crystal	space group	system	method	remark	heat of formation [eV/atom]	measured
Ge3Si2Sn	Imm2, No. 44	-	DFT (PBEsol)	-	0.04	-
Ga2Al3Sb5 (gallium aluminum antimonide)	C2, No. 5	-	r2SCAN meta-GGA	doubtful: it includes the strain energy of another functional's geometry	-0.25	-
Sc2AlGaO6 (scandium aluminum gallium oxide)	Cm, No. 8	-	SevenNet-l3i5 (machine-learned potential)	-	-2.98	-
GeSe6Sn2	C2/m, No. 12	sheet, 1L	PBE+D3(BJ)	-	-0.19	-
HfZr3Al4N8 (hafnium zirconium aluminum nitride)	P-3m1, No. 164	-	DFT (PBEsol)	doubtful: it includes the strain energy of another functional's geometry	-1.51	-
fluorite-type PtAl2	Fm-3m	-	PET-MAD-S 1.6 (machine-learned potential)	-	-0.96	formation enthalpy -0.8706 eV/atom (quoted from the de Boer and Pretorius compilations)
Al3As2P	P3m1, No. 156	-	r2SCAN meta-GGA	doubtful: it includes the strain energy of another functional's geometry	-0.67	-
Fe3Ge2HfMn3Si4	P1, No. 1	-	PET-OMat-S (machine-learned potential)	not the ground state	-0.42	-
sodium tellurate(IV)	P321, No. 150	-	r2SCAN meta-GGA	doubtful: it includes the strain energy of another functional's geometry	-1.61	Na2TeO3 (P21/c): formation enthalpy -1003 kJ/mol, or -1.733 eV/atom
NaLiTa2O6 (sodium lithium tantalum oxide)	R3, No. 146	-	MACE-MPA-0 (machine-learned potential)	-	-2.81	-
Sc2AlInN4 (scandium aluminum indium nitride)	Pmm2, No. 25	-	revPBE	doubtful: it includes the strain energy of another functional's geometry	-0.87	-
In4SSe3	C2/m, No. 12	sheet, 1L	PBE+D3(BJ)	-	-0.44	-
cadmium dichloride	R-3m, No. 166	-	WC	doubtful: it includes the strain energy of another functional's geometry	-1.12	formation enthalpy -389 kJ/mol (C19, 298 K)
CsH4O8P2Rb	Pm, No. 6	-	revPBE	doubtful: it includes the strain energy of another functional's geometry	-1.73	-
D022 vanadium trialuminide	I4/mmm, No. 139	-	DFT (PBEsol)	doubtful: it includes the strain energy of another functional's geometry	-0.28	formation enthalpy -111 kJ/mol (at 298 K, by calorimetry)
thortveitite-type indium pyrosilicate	-	-	DFT (PBEsol)	doubtful: it includes the strain energy of another functional's geometry	-2.27	-